Crystal	Space group	Case	experimental value	Theory	Remark	Result
Cs2MgZnP2	P-4m2, #115	-	-	PBEsol	-	formation enthalpy -0.53 eV per atom
Pt3Rh2Al	Cmmm, #65	using the Pt3Cu2Al cell parameters	-	HSE06	-	computed energy band gap 0.00 eV
KLuTe4	P4/nbm, #125	-	-	r²SCAN	doubtful: the gap is so narrow that the bands may be inverted	hole effective mass (harmonic mean over directions) 0.359 m0
Ga4Al2N5Sb	Cm, #8	-	-	HSE06	-	computed energy band gap 0.00 eV
V6Cr5In	Immm, #71	-	-	PBEsol	-	formation enthalpy 0.03 eV per atom
CdPb5O6	-	sheet, on the lattice of CdSn5O6	-	r²SCAN	doubtful	IP 4.73 eV
Ag3PSe4	Pmn21, #31	under biaxial strain of +0.8% in the (100) plane	-	HSE06	doubtful: this method may have relaxed the cell to another structure than the given one	computed energy band gap 1.31 eV
Ag3PS4	I-42m, #121	under biaxial strain of -3% in the (001) plane	unstrained Ag3PS4 (Pmn21): optical gap 2.43 eV (at room temperature, by diffuse reflectance)	HSE12s	-	computed energy band gap 2.34 eV
Fe2PtPd3Ir2	Pmmm	-	-	PBEsol	-	density of states within about 0.2 eV of the Fermi energy 1.090 states/eV per atom; degree of spin polarisation around EF -13.84 %; maximum local spin moment 3.087 μB
Y4AlSiNO8	P21/c, #14	-	band gap 4.56 eV (powder, 295 K, diffuse reflectance)	r²SCAN	-	computed energy band gap 4.33 eV
MoNi3	P63/mmc, #194	-	-	MACE-MPA-0 (machine-learned potential)	without LO-TO splitting	highest phonon wavenumber at q = 0 (without LO–TO splitting) 212 cm^-1
In3AlP2As2	Cmm2, #35	-	-	PBEsol	-	formation enthalpy -0.26 eV per atom